compound & symmetry & experimental value & functional & remark & ε$_s$ \\
\hline
SmScO$_{3}$ & Pnma, No. 62 & static permittivity 24 (capacitance at room temperature) & revPBE & - & 30 \\
BaO$_9$Ti$_4$ & Pmmn, no. 59 & static permittivity 39 (ceramic, microwave, dielectric resonator material) & DFT (LDA) & - & 50 \\
double perovskite AlCa$_2$O$_6$Ta & - & Ca(Al0.5Ta0.5)O3 (alloy, perovskite, P21/c): static permittivity 20 (ceramic, microwave frequency) & HSEsol & - & 20 \\
AlBeHO$_5$Si & P2$_1$/c, no. 14 & static permittivity 6.64 (a mean over directions, by parallel-plate capacitance, on a single crystal) & DFT (r2SCAN) & - & 7 \\
CdTe & - & static permittivity 10.6 (300 K) & hybrid DFT (HSE06) & - & 10 \\
LiMgPO4 & Pnma & static permittivity 6.4 (ceramic, microwave, sintered at 950 C for 2 h) & r2SCAN+D3 & - & 7 \\
perovskite DyFeO$_3$ & - & static permittivity 24.2 (along b, 2 K, LCR meter at 27 kHz) & r2SCAN+D4, with HSE06's ε∞ & - & 28 \\
monoclinic Ga$_2$O$_3$ & - & static permittivity 10 (approximate) & r2SCANh & - & 11 \\
spinel CdCr$_2$S$_4$ & Fd-3m, no. 227 & static permittivity 9.66 (spinel, 79 K) & revPBE+D3 & D3 may have made this false & 13 \\
Ba3MgNb2O9 & P-3m1 & static permittivity 32 (perovskite, ceramic, 2 mol% Mn added, at 9.9 GHz) & revPBE & - & 79 \\
rynersonite (CaO$_6$Ta$_2$) & - & CaO6Ta2 (phase not stated): static permittivity 21.2 (ceramic, microwave frequency) & HSEsol & - & 35 \\
BaHo$_2$O$_5$Zn & Pnma, no. 62 & static permittivity 17.2 (ceramic, at 9.8 GHz) & revPBE & - & 25 \\
MgO$_5$Te$_2$ & Pbcn, no. 60 & static permittivity 10.5 (ceramic, at 5.3 GHz) & DFT (PBEsol) & - & 16 \\
CoF$_3$Rb & Pm-3m, no. 221 & static permittivity 6.14 (capacitance at 100 kHz) & r2SCAN, with PBEsol+U's ε∞ & - & 7 \\
rhombohedral KIO3 & R3m & KIO3 (P1): static permittivity 10 (293 K, at 100 kHz) & DFT (PBEsol) & - & 11 \\
rock salt BaO & - & static permittivity 31.1 (two-terminal capacitance at 1 MHz) & DFT (LDA) & - & 95 \\
C & Fd-3m, no. 227 & static permittivity 5.67 (diamond, polycrystal, 298 K, CVD, at 145 GHz) & DFT (PBE) & - & 6 \\
Mn$_4$Nb$_2$O$_9$ & P-3c1, no. 165 & static permittivity 16 (ordered corundum-type, ceramic, at microwave frequencies) & PBE0 & - & 18 \\
LiMgO$_4$V & Cmcm, no. 63 & static permittivity 9.1 (microwave dielectric measurement) & r2SCAN0 & - & 9 \\
rutile MgF2 & P42/mnm & static permittivity 5.1 (ceramic, hot-pressed) & RPBE & - & 6 \\
barite (BaO$_4$S) & - & static permittivity 7.62 (principal axis I) & HSEsol & - & 12 \\
BaO$_5$Tm$_2$Zn & Pnma, no. 62 & static permittivity 16.1 (at 9.9 GHz) & PBE0 & - & 19 \\
GaSb & - & static permittivity 15.7 (300 K) & r2SCAN+rVV10 & - & 16 \\
F$_3$Sc & Pm-3m, no. 221 & - & r2SCAN+D4 & - & 7 \\
orthorhombic GeS & Pnma, no. 62 & static permittivity 25.1 (along c) & hybrid DFT (HSE06) & - & 16 \\
tetragonal KN$_3$ & - & static permittivity 6.9 & r2SCAN+D3 & - & 5 \\
BaCuNd$_2$O$_5$ & P4/mbm, no. 127 & static permittivity 22.1 (ceramic, microwave frequency) & B3LYP & - & 25 \\
NaBa4Sb3O12 & Im-3m & static permittivity 14.8 (cubic, at 1 MHz) & DFT (LDA) & - & 23 \\
Mg4Nb2O9 & P-3c1 & static permittivity 11 (ceramic, at microwave frequency) & r2SCAN+D4 & - & 13 \\
chalcopyrite GeP$_2$Zn & - & static permittivity 11.48 (chalcopyrite) & RPBE & - & 14 \\
α-SnSe & Pnma & static permittivity 45 (orthorhombic, distorted NaCl) & DFT (LDA) & - & 60 \\
cryolite (AlF$_6$Na$_3$) & - & static permittivity 8.1 (cryolite) & PBE0 & - & 7 \\